{"compound": "ScNb2VB4", "space_group": "P1", "system": "P1 ordering, 50% unlike pairs", "method": "PBE", "V/N [Å3/atom]": 11.2}
{"compound": "Ba2TiPbO6", "space_group": "P4/mmm", "system": "at 7.5 GPa", "method": "SevenNet-0 (machine-learned potential)", "V/N [Å3/atom]": 14.0}
{"compound": "orthorhombic SiSe2", "space_group": "Ibam", "method": "PBE+D3(BJ)", "V/N [Å3/atom]": 27.0, "experiment": "volume 28.25 Å³/atom (diffraction)"}
{"compound": "W2MoO9", "space_group": "Cmmm", "system": "-1.5% uniaxial strain along [010]", "method": "PBEsol", "V/N [Å3/atom]": 14.9}
{"compound": "SnSi2", "space_group": "P-3m1", "method": "PBEsol", "V/N [Å3/atom]": 24.5}
{"compound": "CuAlO2", "space_group": "P4/mmm", "system": "at 12 GPa", "method": "PBE", "V/N [Å3/atom]": 9.9, "experiment": "CuAlO2 (R-3m) at ambient pressure: volume 10.04 Å³/atom (diffraction)"}
{"compound": "MgZn3Sn2Si2N8", "space_group": "C2", "system": "+2.4% axial strain in the [100] direction", "method": "PET-OMAD-S+D3(BJ) (machine-learned potential)", "V/N [Å3/atom]": 11.7}
{"compound": "GaVC2", "space_group": "R3m", "method": "PBE", "V/N [Å3/atom]": 12.4}